Calculations on ordered Ta0.75Nb0.25C (space group I4/mmm) with PET-OMAD-S (machine-learned potential) (remark: without LO-TO splitting) yield a highest phonon wavenumber at q = 0 (without LO–TO splitting) of 629 1/cm.

Calculations on fluorite-type PtIn2 with DFT-PBEsol (remark: without LO-TO splitting) yield a highest phonon wavenumber at q = 0 (without LO–TO splitting) of 139 1/cm.

Calculations on TiNi2Al (space group Fm-3m) with DFT-PBEsol (remark: without LO-TO splitting) yield a highest phonon wavenumber at q = 0 (without LO–TO splitting) of 328 1/cm.

Calculations on InB3N4 (space group P-43m) with DFT-PBEsol (remark: without LO-TO splitting) yield a highest phonon wavenumber at q = 0 (without LO–TO splitting) of 994 1/cm.

With DFT-PBEsol, we obtain for Ti2HfC3 (space group I4/mmm) (remark: without LO-TO splitting) a highest phonon wavenumber at q = 0 (without LO–TO splitting) of 677 1/cm.

With PET-OMat-S (machine-learned potential), we obtain for ordered Ta0.5Nb0.5Mo (space group Fm-3m) (remark: without LO-TO splitting) a highest phonon wavenumber at q = 0 (without LO–TO splitting) of 241 1/cm.

With DFT-PBEsol, we obtain for O3-LiCoO2 (-1.5% (0001) biaxial strain) (remark: without LO-TO splitting) a highest phonon wavenumber at q = 0 (without LO–TO splitting) of 598 1/cm. Measurements on unstrained LiCoO2 (rhombohedral layered, R-3m) find a highest zone-centre phonon of 595 cm⁻¹ (Raman spectroscopy).

With DFT (r2SCAN), we obtain for CsCl-type ScRu (-1% (001) biaxial strain) (remark: without LO-TO splitting) a highest phonon wavenumber at q = 0 (without LO–TO splitting) of 219 1/cm.

With DFT-PBEsol, we obtain for TiCu2Al (space group Fm-3m) (under 4 GPa pressure) (remark: without LO-TO splitting) a highest phonon wavenumber at q = 0 (without LO–TO splitting) of 307 1/cm.

Calculations on D03 Cu3Al (+2.4% (001) biaxial strain) with EAM (force field) (remark: without LO-TO splitting) yield a highest phonon wavenumber at q = 0 (without LO–TO splitting) of 353 1/cm.

Calculations on Ni3Ti2S2 (space group R-3m) with PET-OMat-S (machine-learned potential) (remark: without LO-TO splitting) yield a highest phonon wavenumber at q = 0 (without LO–TO splitting) of 377 1/cm.

With DFT (r2SCAN), we obtain for NbMo (space group Cmme) (remark: without LO-TO splitting) a highest phonon wavenumber at q = 0 (without LO–TO splitting) of 245 1/cm.

With DFT (r2SCAN), we obtain for AgCuRu (space group P3m1) (remark: without LO-TO splitting) a highest phonon wavenumber at q = 0 (without LO–TO splitting) of 228 1/cm.

With DFT (LDA), we obtain for InB2N3 (space group P3m1) (remark: without LO-TO splitting) a highest phonon wavenumber at q = 0 (without LO–TO splitting) of 1231 1/cm.

Calculations on L10 TiAl (+1.5% (001) biaxial strain) with DFT-PBEsol (remark: without LO-TO splitting) yield a highest phonon wavenumber at q = 0 (without LO–TO splitting) of 311 1/cm.

With DFT-PBEsol, we obtain for TiBr2 (space group Fm-3m) (remark: without LO-TO splitting) a highest phonon wavenumber at q = 0 (without LO–TO splitting) of 161 1/cm.

With DFT-PBEsol, we obtain for Ga2AlSb3 (space group I-4m2) (remark: without LO-TO splitting) a highest phonon wavenumber at q = 0 (without LO–TO splitting) of 328 1/cm.

Calculations on CuWAl6 (space group P4/mmm) with DFT (r2SCAN) (remark: without LO-TO splitting) yield a highest phonon wavenumber at q = 0 (without LO–TO splitting) of 371 1/cm.

With DFT-PBEsol, we obtain for RuNi (space group R-3m) (remark: without LO-TO splitting) a highest phonon wavenumber at q = 0 (without LO–TO splitting) of 249 1/cm.

With DFT (r2SCAN), we obtain for α-Sn (-0.5% (001) biaxial strain) (remark: without LO-TO splitting) a highest phonon wavenumber at q = 0 (without LO–TO splitting) of 190 1/cm. Experiment gives Sn (diamond cubic (alpha-Sn), Fd-3m) a highest zone-centre phonon of 198 cm⁻¹ (film, 300 K, Raman spectroscopy).

With DFT-PBE, we obtain for ordered Sc0.5In0.5N (space group P4/mmm) (remark: without LO-TO splitting) a highest phonon wavenumber at q = 0 (without LO–TO splitting) of 496 1/cm.

With SevenNet-l3i5 (machine-learned potential), we obtain for rock-salt TaC (space group Fm-3m) (-0.5% biaxial strain in the (001) plane) (remark: without LO-TO splitting) a highest phonon wavenumber at q = 0 (without LO–TO splitting) of 511 1/cm.

With DFT-PBEsol, we obtain for D022 TaNi3 (space group I4/mmm) (remark: without LO-TO splitting) a highest phonon wavenumber at q = 0 (without LO–TO splitting) of 253 1/cm.

With DFT-PBEsol, we obtain for antifluorite Na2S (space group Fm-3m) (under 2 GPa pressure) (remark: without LO-TO splitting) a highest phonon wavenumber at q = 0 (without LO–TO splitting) of 233 1/cm.